Simulation summary

Measurements on C4H8I4Sn (P-421c) at ambient pressure find a volume of 19.25 Å³/atom (298 K, diffraction). C<sub>4</sub>H<sub>8</sub>I<sub>4</sub>Sn (P-42<sub>1</sub>c, No. 114) (at 4.5 GPa) was studied in optPBE-vdW, where its volume equals 15.7 Å³ per atom.